intermetallic HfAg₂ (P6/mmm); PET-MAD-S 1.6 (machine-learned potential); shear modulus (Hill average): 36.73 GPa; Young's modulus (Hill average): 100.3 GPa; elastic constant C11: 191.9 GPa; elastic constant C12: 111.8 GPa; elastic constant C13: 75.76 GPa; elastic constant C33: 209.9 GPa
intermetallic LaTiCu₂Ga (I-4m2); GGA-PBEsol; theoretical band gap: 0.00 eV
ZrIrCoAl (F-43m), -1.2% biaxial strain in the (001) plane; HSE06 hybrid DFT; volume: 15.0 Å³ per atom
intermetallic LaPtGa₃ (I4mm); PET-OMAD-S (machine-learned potential); formation energy: -0.84 eV per atom
Cu5Si (P-62m), -3% uniaxial strain along [11-20]; PET-MAD-S 1.6 (machine-learned potential); energy relative to the unstrained cell: 5.345 meV/atom; uniaxial stress, positive in tension: -4.846 GPa
intermetallic CaRhSn₅ (P4/mmm); GGA-PBEsol; density: 7.380 g/cm³; mean distance to the nearest neighbour: 2.916 Å; lattice constant a: 4.643 Å; lattice constant c: 7.687 Å; mean distance from the Sn site to its first shell of neighbours: 3.195 Å
K₃TaSe₃S (Cm); rev-vdW-DF2; formation energy: -1.19 eV per atom
lanthanum palladium platinum silicide (La₄PdPtSi₆) (C2); GGA-PBEsol; theoretical band gap: 0.00 eV
HgSiF₆ (R-3), lattice fixed to that of HgGeF₆; vdW-DF2; lowest optical phonon at the zone centre (negative if imaginary): 91.59 cm⁻¹
FeCo2Pb (Fm-3m); HSE06 hybrid DFT; magnetic moment: 1.59 μB per atom
zirconium titanium telluride (ZrTiTe₄) (C2/m), pressurized to 2 GPa; r2SCAN+D3(BJ); density of states within about 0.2 eV of the Fermi level: 0.326 states/eV per atom
cobalt silicide (CoSi) (Immm), under +3.38% shear between [010] and [001]; MACE-MPA-0 (machine-learned potential); energy relative to the unstrained cell: 4.755 meV/atom; shear stress: 4.021 GPa
chalcopyrite AgInS₂; r2SCAN meta-GGA; volume: 24.6 Å³ per atom; vs measured: volume 24.16 Å³/atom (diffraction)
AgCu2PS4 (Pmn21); mBJ; theoretical band gap: 1.88 eV
lithium aluminum oxide (LiAlO₂) (R-3m); rigid-ion Morse (force field); volume: 10.0 Å³ per atom; vs measured: LiAlO2 (P41212): volume 10.43 Å³/atom (345 K, diffraction)
Cd₄S₃Te (Cm); r2SCAN+rVV10; electron effective mass: 0.13 electron masses
Mg4Ag3Ga (P4/mmm); r2SCAN meta-GGA; formation energy: -0.19 eV per atom
Zr2TiRh3 (P4/mmm); HSE06 hybrid DFT; theoretical band gap: 0.00 eV
lanthanum scandium sulfide (La₃ScS) (Pm-3m); DFT-LDA (remark: without LO-TO splitting); highest zone-center phonon: 353 cm⁻¹
Ga₃PAsSb (Imm2); PET-OMat-S (machine-learned potential) (remark: without LO-TO splitting); highest zone-center phonon: 315 cm⁻¹
AgLiHgSiTe4 (I-4); r2SCAN meta-GGA; volume: 31.0 Å³ per atom
barium tantalum niobium oxide (Ba₂TaNbO₇) (Cm); r2SCAN meta-GGA; formation energy: -3.12 eV per atom
Be₄SeO₃ (P-43m); GGA-PBEsol; volume: 9.1 Å³ per atom
SrZrSO₆ (P312), under +3.6% shear between [11-20] and [0001]; GGA-PBEsol; energy relative to the unstrained cell: 1.982 meV/atom; shear stress: 1.328 GPa
yttrium zinc silicide (Y₃Zn₂Si) (P4/mmm), lattice fixed to that of Y₃Zn₂Ga; HSE06 hybrid DFT; theoretical band gap: 0.00 eV
barium lithium gold arsenide (Ba₂LiAuAs₂) (P-6m2), biaxially strained by -2% in the (10-10) plane; r2SCAN+rVV10; density of states within about 0.2 eV of the Fermi level: 0.018 states/eV per atom; energy relative to the unstrained cell: 7.052 meV/atom; mean in-plane stress, positive in tension: -2.148 GPa
tantalum zirconium silicide (TaZrSi₄) (Cm); MS2 (remark: doubtful: it includes the strain energy of another functional's geometry); formation energy: 0.05 eV per atom
Cu₂B₂Te₃S (C2); GGA-PBEsol; hole mass (harmonic mean over directions): 0.214 m_e
intermetallic Hf₃ScAg₄ (I4mm); MACE-MPA-0 (machine-learned potential); formation energy: -0.14 eV per atom
intermetallic TiCu₂ (Cmcm); EAM (force field) (remark: doubtful: it relaxed to a cell whose proportions differ from the given one's by over 8%); energy relative to the P6/mmm structure: -11.13 meV/atom
magnesium cadmium oxide (MgCd₄O₅) (I-4); HSE06 hybrid DFT; formation energy: -1.34 eV per atom
N (P6₃/mmc), [11-20] axis strained uniaxially by +3%; HSE06+D3; lowest optical phonon at the zone centre (negative if imaginary): -45.92 cm⁻¹